DFT results

Calculations on Ca₂MgSi₂O₇ (dicalcium magnesium disilicate) (P4̄2₁m, no. 113) with PBE0 yield a shear modulus of a randomly oriented polycrystal of 36.7 GPa, an isotropic modulus of elasticity E of 97.4 GPa, a Poisson's ratio of a randomly oriented polycrystal of 0.327, a single-crystal elastic constant C11 of 152 GPa, a single-crystal elastic constant C12 of 90.9 GPa and a single-crystal elastic constant C13 of 50.8 GPa. When it is measured, the C11 is 175 GPa (295 K, piezoelectric resonance) and the C13 is 66 GPa (295 K, piezoelectric resonance). Calculations on celestine (strontium sulfate) (Pnma, no. 62) with r2SCAN+rVV10 yield a shear modulus of a randomly oriented polycrystal of 25.4 GPa, an isotropic modulus of elasticity E of 68.2 GPa, a Poisson's ratio of a randomly oriented polycrystal of 0.343, a single-crystal elastic constant C11 of 119 GPa, a single-crystal elastic constant C12 of 55.9 GPa and a single-crystal elastic constant C13 of 51.6 GPa. In the lab, SrSO4 (Pnma) shows a shear modulus of 21.5 GPa (celestite, single crystal, 298 K, isotropic aggregate value) and a Poisson's ratio of 0.38 (celestite, isotropic polycrystal average). Calculations on AlO(OH) (aluminum oxyhydroxide) (Pmn2₁, no. 31) with PBE+D3 yield a shear modulus of a randomly oriented polycrystal of 142 GPa, an isotropic modulus of elasticity E of 332 GPa, a Poisson's ratio of a randomly oriented polycrystal of 0.169, a single-crystal elastic constant C11 of 407 GPa, a single-crystal elastic constant C12 of 69.9 GPa and a single-crystal elastic constant C13 of 94.1 GPa. In the lab, it shows a shear modulus of 145.2 GPa (single crystal, Brillouin scattering). Calculations on Rb₂CuCl₄ (rubidium tetrachlorocuprate) (Cmce, no. 64) with r2SCAN+D4 yield a shear modulus of a randomly oriented polycrystal of 8.88 GPa, an isotropic modulus of elasticity E of 23.1 GPa, a Poisson's ratio of a randomly oriented polycrystal of 0.301, a single-crystal elastic constant C11 of 46.5 GPa, a single-crystal elastic constant C12 of 12.5 GPa and a single-crystal elastic constant C13 of 12.5 GPa. Calculations on half-Heusler titanium nickel tin with r2SCANh yield a shear modulus of a randomly oriented polycrystal of 79.8 GPa, an isotropic modulus of elasticity E of 202 GPa, a Poisson's ratio of a randomly oriented polycrystal of 0.265, a single-crystal elastic constant C11 of 256 GPa, a single-crystal elastic constant C12 of 86.2 GPa and a single-crystal elastic constant C13 of 86.2 GPa. As measured, it has a shear modulus of 67.5 GPa (half-Heusler, isotropic polycrystal, printed as c44, RUS), a Young's modulus of 171.6 GPa (half-Heusler, polycrystal, RUS) and a Poisson's ratio of 0.271 (half-Heusler, polycrystal, hot-pressed). Calculations on half-Heusler HfCoSb with vdW-DF2 yield a shear modulus of a randomly oriented polycrystal of 65.4 GPa, an isotropic modulus of elasticity E of 165 GPa, a Poisson's ratio of a randomly oriented polycrystal of 0.263, a single-crystal elastic constant C11 of 218 GPa, a single-crystal elastic constant C12 of 65.5 GPa and a single-crystal elastic constant C13 of 65.5 GPa. Measurements on it find a Young's modulus of 192 GPa (sound velocities). Calculations on fcc aluminum with optB86b-vdW yield a shear modulus of a randomly oriented polycrystal of 29.2 GPa, an isotropic modulus of elasticity E of 77.8 GPa, a Poisson's ratio of a randomly oriented polycrystal of 0.334, a single-crystal elastic constant C11 of 113 GPa, a single-crystal elastic constant C12 of 60.5 GPa and a single-crystal elastic constant C13 of 60.5 GPa. When it is measured, the shear modulus is 25 GPa, the Young's modulus is 69 GPa (bulk), the Poisson's ratio is 0.33 (cast), the C11 is 107 GPa (fcc, single crystal) and the C12 is 60.41 GPa (single crystal, 300 K). Calculations on PdCrO₂ delafossite with AM05 yield a shear modulus of a randomly oriented polycrystal of 62.5 GPa, an isotropic modulus of elasticity E of 168 GPa, a Poisson's ratio of a randomly oriented polycrystal of 0.342, a single-crystal elastic constant C11 of 208 GPa, a single-crystal elastic constant C12 of 101 GPa and a single-crystal elastic constant C13 of 158 GPa. Calculations on filled skutterudite CeOs₄P₁₂ with DFT (r2SCAN) yield a shear modulus of a randomly oriented polycrystal of 133 GPa, an isotropic modulus of elasticity E of 323 GPa, a Poisson's ratio of a randomly oriented polycrystal of 0.216, a single-crystal elastic constant C11 of 371 GPa, a single-crystal elastic constant C12 of 98.0 GPa and a single-crystal elastic constant C13 of 98.0 GPa. Calculations on CaFeSi₂O₆ hedenbergite with MS2 yield a shear modulus of a randomly oriented polycrystal of 72.9 GPa, an isotropic modulus of elasticity E of 185 GPa, a Poisson's ratio of a randomly oriented polycrystal of 0.268, a single-crystal elastic constant C11 of 238 GPa, a single-crystal elastic constant C12 of 102 GPa and a single-crystal elastic constant C13 of 73.9 GPa. When it is measured, the shear modulus is 61.8 GPa (Brillouin scattering). Calculations on cubic hafnium(IV) nitride (I4̄3d, no. 220) with HSE06+D3 yield a shear modulus of a randomly oriented polycrystal of 162 GPa, an isotropic modulus of elasticity E of 405 GPa, a Poisson's ratio of a randomly oriented polycrystal of 0.247, a single-crystal elastic constant C11 of 499 GPa, a single-crystal elastic constant C12 of 151 GPa and a single-crystal elastic constant C13 of 151 GPa. Calculations on La₂Zr₂O₇ (lanthanum zirconate) (Fd3̄m, no. 227) with LAK yield a shear modulus of a randomly oriented polycrystal of 87.5 GPa, an isotropic modulus of elasticity E of 223 GPa, a Poisson's ratio of a randomly oriented polycrystal of 0.274, a single-crystal elastic constant C11 of 276 GPa, a single-crystal elastic constant C12 of 109 GPa and a single-crystal elastic constant C13 of 109 GPa. In experiments on La2Zr2O7 (Fd-3m), the shear modulus is 94.2 GPa (pyrochlore, ceramic, 298 K, fully dense value, ultrasonic pulse-echo), the Young's modulus is 236.2 GPa (polycrystal, 95.5% dense, pulse-echo) and the Poisson's ratio is 0.28. With r2SCAN+D3, we obtain for Ti2AlN (P63/mmc) a shear modulus of a randomly oriented polycrystal of 135 GPa, an isotropic modulus of elasticity E of 322 GPa, a Poisson's ratio of a randomly oriented polycrystal of 0.191, a single-crystal elastic constant C11 of 351 GPa, a single-crystal elastic constant C12 of 74.8 GPa and a single-crystal elastic constant C13 of 97.5 GPa. Experiment gives it a shear modulus of 120 GPa (211 MAX phase), a Young's modulus of 277 GPa (211 MAX phase) and a Poisson's ratio of 0.238 (ultrasonic pulse echo). Calculations on hexagonal close-packed terbium with DFT (r2SCAN) yield a shear modulus of a randomly oriented polycrystal of 26.8 GPa, an isotropic modulus of elasticity E of 66.0 GPa, a Poisson's ratio of a randomly oriented polycrystal of 0.232, a single-crystal elastic constant C11 of 79.9 GPa, a single-crystal elastic constant C12 of 25.9 GPa and a single-crystal elastic constant C13 of 20.2 GPa. Measurements on Tb (P63/mmc) find a shear modulus of 22.8 GPa (hcp), a Young's modulus of 57.1 GPa (alpha, hcp, 300 K), a Poisson's ratio of 0.255 (alpha, hcp), a C11 of 69.2 GPa (single crystal), a C12 of 25 GPa (single crystal) and a C13 of 22.4 GPa (295 K, measured values compiled by Hearmon). With BLYP, we obtain for CoP3 (Im-3) a shear modulus of a randomly oriented polycrystal of 108 GPa, an isotropic modulus of elasticity E of 250 GPa, a Poisson's ratio of a randomly oriented polycrystal of 0.158, a single-crystal elastic constant C11 of 274 GPa, a single-crystal elastic constant C12 of 45.8 GPa and a single-crystal elastic constant C13 of 45.8 GPa. With vdW-DF2, we obtain for Bi₄Ge₃O₁₂ (bismuth germanate) (I4̄3d, no. 220) a shear modulus of a randomly oriented polycrystal of 37.9 GPa, an isotropic modulus of elasticity E of 90.9 GPa, a Poisson's ratio of a randomly oriented polycrystal of 0.198, a single-crystal elastic constant C11 of 104 GPa, a single-crystal elastic constant C12 of 23.2 GPa and a single-crystal elastic constant C13 of 23.2 GPa. Experimentally, it has a C11 of 115.8 GPa (single crystal, 298 K) and a C12 of 27 GPa (single crystal, 298 K). Calculations on rock-salt barium sulfide (Fm3̄m, no. 225) with rev-vdW-DF2 yield a shear modulus of a randomly oriented polycrystal of 25.8 GPa, an isotropic modulus of elasticity E of 65.1 GPa, a Poisson's ratio of a randomly oriented polycrystal of 0.260, a single-crystal elastic constant C11 of 104 GPa, a single-crystal elastic constant C12 of 16.1 GPa and a single-crystal elastic constant C13 of 16.1 GPa. Calculations on B2 thallium bromide with RPBE yield a shear modulus of a randomly oriented polycrystal of 3.72 GPa, an isotropic modulus of elasticity E of 10.2 GPa, a Poisson's ratio of a randomly oriented polycrystal of 0.369, a single-crystal elastic constant C11 of 28.3 GPa, a single-crystal elastic constant C12 of 5.2 GPa and a single-crystal elastic constant C13 of 5.2 GPa. As measured, it has a shear modulus of 8.7 GPa, a Young's modulus of 23 GPa, a Poisson's ratio of 0.32, a C11 of 37.8 GPa (cubic, single crystal, 293 K) and a C12 of 14.58 GPa (cubic, single crystal, 298 K). With MS2, we obtain for NbSe₃ (niobium triselenide) (P2₁/m, no. 11) a shear modulus of a randomly oriented polycrystal of 18.9 GPa, an isotropic modulus of elasticity E of 46.2 GPa, a Poisson's ratio of a randomly oriented polycrystal of 0.222, a single-crystal elastic constant C11 of 23.4 GPa, a single-crystal elastic constant C12 of 7.9 GPa and a single-crystal elastic constant C13 of 14.3 GPa. In the lab, it shows a Young's modulus of 250 GPa (298 K, along chain axis, vibrating reed). Calculations on B3 beryllium telluride with B3LYP yield a shear modulus of a randomly oriented polycrystal of 42.8 GPa, an isotropic modulus of elasticity E of 102 GPa, a Poisson's ratio of a randomly oriented polycrystal of 0.193, a single-crystal elastic constant C11 of 98.8 GPa, a single-crystal elastic constant C12 of 33.6 GPa and a single-crystal elastic constant C13 of 33.6 GPa. Experimentally, BeTe (F-43m) has a C11 of 89 GPa (film, Raman frequencies of folded acoustic phonons). With PBE0, we obtain for filled skutterudite LaFe₄Sb₁₂ (remark: perhaps far from converged in the k-mesh) a shear modulus of a randomly oriented polycrystal of 46.9 GPa, an isotropic modulus of elasticity E of 113 GPa, a Poisson's ratio of a randomly oriented polycrystal of 0.209, a single-crystal elastic constant C11 of 134 GPa, a single-crystal elastic constant C12 of 30.8 GPa and a single-crystal elastic constant C13 of 30.8 GPa. Experiment gives it a shear modulus of 57 GPa (skutterudite, 298 K, 99% dense), a Young's modulus of 141 GPa (skutterudite, 298 K, 99% dense) and a Poisson's ratio of 0.23 (skutterudite, 298 K, 99% dense). Calculations on NiSO4·H2O (C2/c) with hybrid DFT (HSE06) yield a shear modulus of a randomly oriented polycrystal of 35.5 GPa, an isotropic modulus of elasticity E of 89.9 GPa, a Poisson's ratio of a randomly oriented polycrystal of 0.266, a single-crystal elastic constant C11 of 156 GPa, a single-crystal elastic constant C12 of 67.2 GPa and a single-crystal elastic constant C13 of 35.9 GPa. With r2SCAN0, we obtain for MoB-type tungsten monoboride a shear modulus of a randomly oriented polycrystal of 248 GPa, an isotropic modulus of elasticity E of 614 GPa, a Poisson's ratio of a randomly oriented polycrystal of 0.235, a single-crystal elastic constant C11 of 655 GPa, a single-crystal elastic constant C12 of 254 GPa and a single-crystal elastic constant C13 of 241 GPa. In experiments on WB (β, orthorhombic Bf CrB-type, Cmcm), the Young's modulus is 608 GPa. Calculations on HoMnO₃ (holmium manganite) (P6₃cm, no. 185) with r2SCAN+U yield a shear modulus of a randomly oriented polycrystal of 79.1 GPa, an isotropic modulus of elasticity E of 206 GPa, a Poisson's ratio of a randomly oriented polycrystal of 0.301, a single-crystal elastic constant C11 of 236 GPa, a single-crystal elastic constant C12 of 118 GPa and a single-crystal elastic constant C13 of 132 GPa. Calculations on HoPO₄ (holmium phosphate) (I4₁/amd, no. 141) with BLYP yield a shear modulus of a randomly oriented polycrystal of 62.4 GPa, an isotropic modulus of elasticity E of 162 GPa, a Poisson's ratio of a randomly oriented polycrystal of 0.295, a single-crystal elastic constant C11 of 238 GPa, a single-crystal elastic constant C12 of 25.0 GPa and a single-crystal elastic constant C13 of 90.1 GPa. As measured, HoPO4 (I41/amd) has a Young's modulus of 170 GPa (polycrystal, 98% dense) and a Poisson's ratio of 0.299 (polycrystal, 98% dense). With PBE+D3, we obtain for monoclinic sodium nickel oxide a shear modulus of a randomly oriented polycrystal of 70.1 GPa, an isotropic modulus of elasticity E of 176 GPa, a Poisson's ratio of a randomly oriented polycrystal of 0.256, a single-crystal elastic constant C11 of 179 GPa, a single-crystal elastic constant C12 of 89.6 GPa and a single-crystal elastic constant C13 of 61.6 GPa. Calculations on Na1 O6 Si2 V1 (C2/c, no. 15) with PBE+D3 yield a shear modulus of a randomly oriented polycrystal of 67.5 GPa, an isotropic modulus of elasticity E of 169 GPa, a Poisson's ratio of a randomly oriented polycrystal of 0.252, a single-crystal elastic constant C11 of 221 GPa, a single-crystal elastic constant C12 of 88.0 GPa and a single-crystal elastic constant C13 of 52.3 GPa. Calculations on chalcopyrite cadmium tin arsenide with revPBE+D3 yield a shear modulus of a randomly oriented polycrystal of 22.1 GPa, an isotropic modulus of elasticity E of 58.3 GPa, a Poisson's ratio of a randomly oriented polycrystal of 0.322, a single-crystal elastic constant C11 of 73.3 GPa, a single-crystal elastic constant C12 of 45.7 GPa and a single-crystal elastic constant C13 of 45.8 GPa. Experimentally, CdSnAs2 (I-42d) has a Young's modulus of 75.3 GPa. Calculations on BaMnF4 (Cmc21) with DFT (r2SCAN) yield a shear modulus of a randomly oriented polycrystal of 23.3 GPa, an isotropic modulus of elasticity E of 61.5 GPa, a Poisson's ratio of a randomly oriented polycrystal of 0.322, a single-crystal elastic constant C11 of 140 GPa, a single-crystal elastic constant C12 of 40.8 GPa and a single-crystal elastic constant C13 of 59.7 GPa. Calculations on Mn3Al2Si3O12 (Ia-3d) with SCAN yield a shear modulus of a randomly oriented polycrystal of 94.1 GPa, an isotropic modulus of elasticity E of 240 GPa, a Poisson's ratio of a randomly oriented polycrystal of 0.276, a single-crystal elastic constant C11 of 308 GPa, a single-crystal elastic constant C12 of 113 GPa and a single-crystal elastic constant C13 of 113 GPa. When it is measured, the shear modulus is 96.3 GPa (Brillouin scattering), the Poisson's ratio is 0.274 (garnet, single crystal, 298 K, Hill average of single-crystal constants, resonance), the C11 is 310 GPa (295 K, Brillouin scattering) and the C12 is 114 GPa (295 K, Brillouin scattering). With rVV10, we obtain for rhombohedral bismuth ferrite a shear modulus of a randomly oriented polycrystal of 35.6 GPa, an isotropic modulus of elasticity E of 96.3 GPa, a Poisson's ratio of a randomly oriented polycrystal of 0.352, a single-crystal elastic constant C11 of 209 GPa, a single-crystal elastic constant C12 of 123 GPa and a single-crystal elastic constant C13 of 56.5 GPa. In the lab, BiFeO3 (R3c) shows a C11 of 215 GPa (by acoustic pump-probe spectroscopy, on a single crystal). Calculations on KI (potassium iodide) (Fm3̄m, no. 225) with rVV10 yield a shear modulus of a randomly oriented polycrystal of 6.83 GPa, an isotropic modulus of elasticity E of 17.7 GPa, a Poisson's ratio of a randomly oriented polycrystal of 0.295, a single-crystal elastic constant C11 of 36.4 GPa, a single-crystal elastic constant C12 of 3.4 GPa and a single-crystal elastic constant C13 of 3.4 GPa. As measured, it has a shear modulus of 6.21 GPa, a Young's modulus of 14 GPa, a Poisson's ratio of 0.29 (polycrystal, 298 K), a C11 of 27 GPa (single crystal, 298 K) and a C12 of 4.3 GPa (cubic, single crystal, 298 K).